Calculated properties

Formula & Space group & Case & Method & Remark & Result & measured \\
\hline
monoclinic CoLiF₄ & P2₁/c & (0 1 0) slab, 9.6 Å thick & DFT (PBE) & not the ground state & ionization energy 7.83 eV & - \\
YAl2Ge2 & P-3m1 & Ga substituting for Ge, 1 in 12 & DFT (PBEsol) & - & lattice constant a 4.215 Å; lattice constant c 6.598 Å; mean distance from the doped site to its 4 nearest neighbours 2.515 Å; change in volume per atom 0.062 % & - \\
TiSi2O6 & C222 & - & DFT (PBEsol) & - & mean electronic relative permittivity 2.766; long-wavelength refractive index (mean over directions) 1.663 & - \\
monoclinic Al₂GaN₃ & Cm & - & rSCAN & - & theoretical widest gap near the Fermi level 3.698 eV; theoretical gap between filled and empty levels 3.698 eV & Al2GaN3 (alloy, P63mc): band gap 4.87 eV (film, optical transmittance and reflectance) \\
antifluorite Ir₂P & - & (1 1 1) slab, 16.1 Å thick & r2SCAN meta-GGA & doubtful & density of states within about 0.2 eV of the Fermi level 0.322 states/eV per atom & - \\
orthorhombic TiWMoHfO₈ & Pmmm & - & MS2 & doubtful: it includes the strain energy of another functional's geometry & formation energy -2.58 eV/atom & - \\
Ni3Sn-type Al₃La & - & - & WC & doubtful: it includes the strain energy of another functional's geometry & formation energy -0.46 eV/atom & formation enthalpy -176 kJ/mol (powder, direct calorimetry) \\
Zn2PI & R3m & sheet, 4 layers & HSE06+D3(BJ) & doubtful: the run may have ended in a false, metastable or unconverged electronic or spin state & theoretical band gap 1.72 eV & - \\
Ba2HfO4 & I4/mmm & (001) surface, 6.8 Å film & DFT (PBE) & - & mean distance to the nearest neighbour 2.319 Å; distance between the film's outermost nuclei 4.175 Å; shortest distance between two atoms 2.087 Å & - \\
orthorhombic Au₂AgCuLi₄O₄ & Fmm2 & - & DFT (PBE) & doubtful: it includes the strain energy of another functional's geometry & energy of mixing from Li2AgAuO2 and Li2CuAuO2 in the Fmmm structure 7.642 meV/atom & - \\
orthorhombic ZrO₂ & Pca2₁ & (1 0 0) slab, 10.5 Å thick & DFT (PBEsol) & - & ionization energy 7.34 eV & - \\
tetragonal Pt₂RbCs₃Cl₁₂ & P-4m2 & - & DFT (PBE) & doubtful & mean electron effective mass 1.00 m_e & - \\